Calculated properties

GaAl2Ag3Au3Y3 [Imm2], +1.2% uniaxial strain parallel to [001]
functional: PBEsol
DOS near EF (about ±0.4 eV): 0.376 states/eV per atom
strain energy: 0.393 meV per atom
axial stress under uniaxial loading (tensile positive): 0.529 GPa

ZnBiAsO [R-3m]
functional: HSE06
electron effective mass: 0.19 m0

YPt2Al [P63/mmc]
functional: PET-OMat-S (machine-learned potential)
E_form: -1.19 eV atom⁻¹

Cu2GaScTe4 [I-4]
functional: WC
remark: doubtful
hole conductivity effective mass (directional harmonic mean): 1.127 m0

NbIn3O4 [Imm2]
functional: PBEsol
remark: doubtful
electron effective mass: 0.60 m0

B2Al5As4Sb3 [R3m]
functional: N12
volume: 22.1 A^3/atom

HgAg2GeS2Te2 [C2]
functional: LC-ωPBE
calculated Eg: 5.42 eV

solid hydrogen peroxide (HO), (110) biaxial strain, ε = +1.6%
functional: HSE06+D3
calculated Eg: 7.28 eV

Ag2SrO2 [P-3m1]
functional: SCAN
DOS near EF (about ±0.2 eV): 0.405 states/eV per atom

Ga2InAs3 [P63mc]
functional: r2SCAN
remark: without LO-TO splitting
maximum zone-center phonon frequency (no LO-TO splitting): 275 1/cm

BaFeRhP2 [I-4m2], +1% uniaxial strain along [001]
functional: PBEsol
min. optical phonon freq. at Γ (imag. as negative): 87.53 1/cm

Au2MoMg [P4/mmm]
functional: TM
mean Fermi velocity ⟨vF⟩: 5.521 10⁵ m/s

Pb3Y6O2 [I4/mmm]
functional: PBEsol
DOS near EF (about ±0.4 eV): 0.521 states/eV per atom

ScHf3N [Cmcm]
functional: r2SCAN
volumetric mass density: 10.69 g/cm3
mean nearest-neighbor separation: 2.369 Å
a: 3.178 Å
b-axis lattice constant: 12.10 Å
unit-cell edge length c: 9.604 Å
avg. distance from Sc to its 11 NNs: 3.161 Å

BiSrAsO6 [P312], (0001) biaxial strain, ε = +1.2%
functional: r2SCAN
calculated Eg (direct): 2.132 eV

Zn2KBS3Cl2 [R32]
functional: r2SCAN+D3(BJ)-ATM
min. optical phonon freq. at Γ (imag. as negative): -25.46 1/cm
average electronic part of the relative permittivity: 3.767
n∞ (orientational average): 1.941
refractive index difference ne − no: -0.230

GaInAg2Se4 [I-4]
functional: HSE06
calculated Eg (direct): 1.177 eV
experiment: AgGa0.5In0.5Se2 (alloy, I-42d): band gap 1.4 eV (optical transmission edge)

Ni3PtS6 [R3]
functional: PBEsol
DOS near EF (about ±0.2 eV): 0.545 states/eV per atom
Voigt–Reuss–Hill shear modulus: 46.39 GPa
polycrystalline Young's modulus (Hill): 125.2 GPa
C11: 215.3 GPa
C12: 107.2 GPa
C13: 111.2 GPa

MgCd3SeTe3 [R3m]
functional: PBEsol
volume: 32.2 A^3/atom

Ag2GeSe2Te [Cmc21]
functional: PBEsol
E_form: -0.10 eV atom⁻¹

Ga7PAs6 [R3m]
functional: HISS
calculated Eg: 1.89 eV

AlZn2PdPt2Ti3 [Amm2]
functional: SevenNet-l3i5 (machine-learned potential)
remark: without LO-TO splitting
maximum zone-center phonon frequency (no LO-TO splitting): 306 1/cm

CuMoTi [P4/nmm], (100) biaxial strain, ε = -1.5%
functional: HSE06
calculated Eg: 0.00 eV

MgBeSe2 [I-42d]
functional: r2SCAN+D3(BJ)-ATM
volume: 21.1 A^3/atom